DFT results

Q: What does r2SCAN+D3(BJ) give for InGaB2N4 (No. 121) (remark: without LO-TO splitting)?
A: The top optical phonon is 913 cm⁻¹.

Q: What does hybrid DFT (HSE06) give for ZrTaNb2N4 (No. 99)?
A: The calculated band gap is 0.00 eV.

Q: What does mBEEF give for MgSe (No. 136)?
A: The calculated band gap is 3.77 eV.
Measurements on MgSe (zinc blende, F-43m) find a band gap of 4.05 eV (300 K).

Task: estimate the AM05 result for Cu2Al7 (No. 162) (in the Ag2Al7 lattice).
Answer: calculated band gap 0.00 eV

Q: What does hybrid DFT (HSE06) give for Cd4ZnS3Se2 (No. 160)?
A: The calculated band gap is 1.76 eV.

Task: estimate the hybrid DFT (HSE06) result for chalcopyrite MgGeP2 ((100)-plane biaxial strain: +2%).
Answer: calculated band gap 2.17 eV
Measurements on unstrained MgGeP2 (sphalerite, F-43m) find a band gap of 2.0 eV.

Q: What does PET-MAD-S 1.6 (machine-learned potential) give for MgCN2 (No. 166) (+1% uniaxial deformation along [0001])?
A: The volume is 10.9 Å³ per atom.

Task: estimate the hybrid DFT (HSE06) result for Cs3VO2S2 (No. 44).
Answer: calculated smallest direct gap 3.443 eV

Task: estimate the AM05 result for AgNbO3 (No. 99).
Answer: volume 12.5 Å³ per atom
In the lab, AgNbO3 (Pbcm) shows a volume of 12.15 Å³/atom (292 K, diffraction).

Task: estimate the DFT (PBEsol) result for ordered IrGa0.2Al0.8 (No. 123).
Answer: bulk modulus 246 GPa

Task: estimate the HISS+SOC result for Zn3PtGa4 (No. 123).
Answer: density of states within about 0.2 eV of the Fermi level 0.307 states/eV per atom

Task: estimate the BEEF-vdW result for HfNiAg (I4mm).
Answer: energy of formation -0.21 eV per atom

Q: What does DFT (PBEsol) give for Ti3InB4 (No. 47)?
A: The resistivity at 300 K is 25.2 μΩ cm.

Q: What does DFT (PBEsol) give for VRhIn (No. 129) (remark: doubtful)?
A: The density of states within about 0.4 eV of the Fermi level is 0.759 states/eV per atom.

Task: estimate the DFT (PBEsol) result for LaBi2O4Br (P4/mmm) (+1.6% uniaxial strain along [100]).
Answer: energy relative to the unstrained cell 1.665 meV/atom and uniaxial stress, positive in tension 1.860 GPa

Task: estimate the optB86b-vdW result for C54 TiGe2 (No. 70).
Answer: density of states within about 0.2 eV of the Fermi level 0.370 states/eV per atom

Task: estimate the r2SCAN+D3(BJ) result for SrLu2Se4 (No. 227).
Answer: calculated band gap 2.76 eV

Task: estimate the DFT (PBEsol) result for NaAsSe2 (No. 166).
Answer: calculated smallest direct gap 1.296 eV
Experimentally, NaAsSe2 (Pc) has a band gap of 1.75 eV (powder, optical absorption edge).

Task: estimate the DFT (PBEsol) result for Al4NP2As (R3m).
Answer: energy of formation -0.49 eV per atom

Q: What does r2SCAN+rVV10 give for CuSn3O4 (No. 38) (in the CdSn3O4 lattice)?
A: The mean distance to the nearest neighbour is 2.065 Å and the mean distance from the Cu site to its 4 nearest neighbours is 1.937 Å.

Q: What does hybrid DFT (HSE06) give for L12 TaRh3 (No. 221) (+1.2% uniaxial deformation along [001])?
A: The volume is 14.3 Å³ per atom.
Experimentally, unstrained TaRh3 (Pm-3m) has a volume of 14.38 Å³/atom (diffraction).

Task: estimate the r2SCAN+rVV10 result for Mn2YBiO6 (No. 146).
Answer: energy of formation -2.40 eV per atom

Task: estimate the hybrid DFT (HSE06) result for Au2AgNiIn2 (No. 115).
Answer: volume 20.6 Å³ per atom

Q: What does r2SCAN+SOC give for Cd4SnS5 (No. 139)?
A: The volume is 21.1 Å³ per atom.